At the DFT (PBE) level, germanium incorporated on the silicon sublattice (site 1 of 2) in ordered Hf0.5Zr0.5SiO4 (I-4, No. 82) (1 of 4 replaced) shows a unit-cell edge length a of 4.792 Å, a unit-cell edge length c of 10.60 Å, a mean distance between the dopant and its 4 nearest neighbours of 1.769 Å and a relative change in mean atomic volume of 1.651 %.

At the r2SCAN meta-GGA level, ordered Si0.25Ge0.75 (P-4m2, No. 115) shows a unit-cell edge length a of 3.968 Å and a unit-cell edge length c of 5.601 Å.

According to DFT (PBE), Au substituting for Cd (site 7 of 8) in Cd8SSe4Te3 (P3m1) (4.17% Au) has a unit-cell edge length a of 4.452 Å, a unit-cell edge length c of 29.34 Å, a mean distance between the dopant and its 4 nearest neighbours of 2.667 Å and a relative change in mean atomic volume of -0.611 %.

According to DFT (PBEsol), AsClFe (Pmn21, No. 31) has a unit-cell edge length a of 3.401 Å, a unit-cell parameter b of 5.733 Å and a unit-cell edge length c of 4.857 Å.

According to DFT (PBEsol), silver incorporated on the ruthenium sublattice in PtRu (P4/mmm, No. 123) (doped at 1 in 16, biaxially strained by -1.6% in the (001) plane) has a unit-cell edge length a of 2.656 Å, a unit-cell edge length c of 3.959 Å, a mean distance between the dopant and its 12 nearest neighbours of 2.750 Å and a relative change in mean atomic volume of 0.569 %.

At the DFT (PBEsol) level, phosphorus incorporated on the sulfur sublattice (site 3 of 5) in CdHg5S5Se (P3m1, No. 156) (1 of 15 replaced) shows a unit-cell edge length a of 4.178 Å, a unit-cell edge length c of 20.59 Å, a mean distance between the dopant and its 4 nearest neighbours of 2.445 Å and a relative change in mean atomic volume of -0.147 %.

According to DFT (PBEsol), Bi substituting for Hf (site 1 of 2) in Hf3ZrO8 (P-4m2) (16.7% Bi) has a unit-cell edge length a of 3.593 Å, a unit-cell edge length c of 10.40 Å, a mean distance between the dopant and its 4 nearest neighbours of 2.214 Å and a relative change in mean atomic volume of 3.003 %.

At the DFT (PBE) level, tungsten incorporated on the niobium sublattice in Hf2N3Nb (P-3m1, No. 164) (1 of 4 replaced) shows a unit-cell edge length a of 3.179 Å, a unit-cell edge length c of 7.757 Å, a mean distance between the dopant and its 6 nearest neighbours of 2.236 Å and a relative change in mean atomic volume of -0.521 %.

According to DFT (PBE), ordered Ga0.5Al0.5N (P3m1, No. 156) has a unit-cell edge length a of 3.172 Å and a unit-cell edge length c of 15.42 Å.

At the r2SCAN meta-GGA level, Ti5NbN6 (P-3m1) shows a unit-cell edge length a of 3.010 Å and a unit-cell edge length c of 14.88 Å.

At the r2SCAN meta-GGA level, N substituting for O (4-fold site) in NaLiNb2O6 (R3) (1 in 24) shows a unit-cell edge length a of 5.334 Å, a unit-cell edge length c of 13.91 Å, a mean distance between the dopant and its 4 nearest neighbours of 2.204 Å and a relative change in mean atomic volume of 0.541 %.

At the DFT (PBEsol) level, Ga substituting for Si (next to 3 Si and 1 Sn) in SiSn (R3m) (6.25% Ga) shows a unit-cell edge length a of 4.203 Å, a unit-cell edge length c of 42.12 Å, a mean distance between the dopant and its 4 nearest neighbours of 2.534 Å and a relative change in mean atomic volume of 0.177 %.

At the DFT (PBE) level, GaAlSbAs (R3m) shows a unit-cell edge length a of 4.242 Å, a unit-cell edge length c of 20.62 Å, a mass density of 4.549 g/cc, an average nearest-neighbor distance ⟨dNN⟩ of 2.543 Å, an average distance d_avg from Sb to the 4 nearest atoms of 2.645 Å and an average distance d_avg from As to the 4 nearest atoms of 2.540 Å.

According to r2SCAN meta-GGA, C5GeSi6 (Pmm2, No. 25) has a unit-cell edge length a of 3.124 Å, a unit-cell parameter b of 9.858 Å and a unit-cell edge length c of 4.531 Å.

At the r2SCAN meta-GGA level, tungsten trioxide (P-421m, No. 113) shows a unit-cell edge length a of 7.589 Å and a unit-cell edge length c of 3.895 Å.

According to r2SCAN meta-GGA, zinc incorporated on the thallium sublattice (10-fold site) in tetragonal thallium monosulfide (I4/mcm, No. 140) (1 of 16 replaced) has a unit-cell edge length a of 7.799 Å, a unit-cell edge length c of 6.877 Å, a mean distance between the dopant and its 10 nearest neighbours of 3.292 Å and a relative change in mean atomic volume of -2.295 %.

At the DFT (PBEsol) level, VSiC2 (P63mc) shows a unit-cell edge length a of 3.104 Å and a unit-cell edge length c of 10.46 Å.

According to DFT-LDA, gallium incorporated on the aluminum sublattice in ordered In0.5Al0.5N (P3m1, No. 156) (1 of 9 replaced) has a unit-cell edge length a of 3.288 Å, a unit-cell edge length c of 5.417 Å, a mean distance between the dopant and its 4 nearest neighbours of 1.991 Å and a relative change in mean atomic volume of 0.391 %.

According to DFT (PBEsol), TaNbN (P3m1) has a unit-cell edge length a of 3.097 Å and a unit-cell edge length c of 4.812 Å.

According to r2SCAN meta-GGA, CNZr3 (R3c, No. 161) has a unit-cell edge length a of 5.699 Å and a unit-cell edge length c of 15.96 Å.

According to DFT-LDA, zinc incorporated on the indium sublattice in InN3Sc2 (P-3m1, No. 164) (+3% biaxial strain in the (0001) plane (cubic {111}), 1 in 4 substituted) has a unit-cell edge length a of 3.287 Å, a unit-cell edge length c of 7.471 Å, a mean distance between the dopant and its 6 nearest neighbours of 2.304 Å and a relative change in mean atomic volume of -1.274 %.

According to r2SCAN meta-GGA, KNi2Se2 (I4/mmm, No. 139) has a unit-cell edge length a of 3.913 Å and a unit-cell edge length c of 13.02 Å. In the lab, it shows a = 3.91, c = 13.414 Å (tetragonal ThCr2Si2-type, powder, diffraction).

According to r2SCAN meta-GGA, Si4TaTi (Amm2, No. 38) has a unit-cell edge length a of 3.578 Å, a unit-cell parameter b of 3.535 Å, a unit-cell edge length c of 13.71 Å, a mass density of 6.536 g/cc, an average nearest-neighbor distance ⟨dNN⟩ of 2.503 Å and a shortest interatomic distance of 2.395 Å.

At the DFT-LDA level, ordered In0.2Ga0.4Al0.4As (Imm2, No. 44) shows a unit-cell edge length a of 4.037 Å, a unit-cell parameter b of 4.041 Å and a unit-cell edge length c of 28.52 Å.